GaSe, sheet by PET-OMat-S (machine-learned potential) → energy of formation -0.58 eV per atom
TiNbSi2 [Pmmm] by PET-MAD-S 1.6 (machine-learned potential) → energy of formation -0.43 eV per atom
Cd2Zn2S3Se [Pmm2] by MS2 (remark: doubtful: it includes the strain energy of another functional's geometry) → energy of formation -0.65 eV per atom
SbNbO4 [Pnna] by DFT-PBEsol → energy of formation -2.24 eV per atom
TaSn2ReS8 [P2/m] by r2SCAN+D3(BJ) → energy of formation -0.63 eV per atom
In2GaPAs2 [Imm2] by SevenNet-0 (machine-learned potential) → energy of formation -0.26 eV per atom
B2 rhodium aluminide [Pm-3m] by PET-OMat-S (machine-learned potential) → energy of formation -1.09 eV per atom [observed: formation enthalpy = -1.102 eV/atom (powder, direct synthesis calorimetry)]
SrAl2HfO6 [P4/mmm] by MS2 (remark: doubtful: it includes the strain energy of another functional's geometry) → energy of formation -2.97 eV per atom
WSTe [P-3m1] by DFT (r2SCAN) (remark: doubtful: it includes the strain energy of another functional's geometry) → energy of formation -0.39 eV per atom
CuHgMnF6 [P-31c] by PBE+U → energy of formation -2.13 eV per atom
HfTi3O8 [C222] by DFT-PBE → energy of formation -3.16 eV per atom
BaCaHf2O6 [Pmm2] by DFT-PBE (remark: doubtful: it includes the strain energy of another functional's geometry) → energy of formation -3.37 eV per atom
ScCu4Al8 [I4/mmm] by rev-vdW-DF2 → energy of formation -0.27 eV per atom
ZnSnSeTe [P-6m2] by r2SCAN+D3(BJ) → energy of formation -0.23 eV per atom
PbHgSe2 [R-3m] by revTPSS (remark: doubtful: it includes the strain energy of another functional's geometry) → energy of formation -0.29 eV per atom
NbMo2S3Se3 [P3m1] by TPSS (remark: doubtful: it includes the strain energy of another functional's geometry) → energy of formation -0.80 eV per atom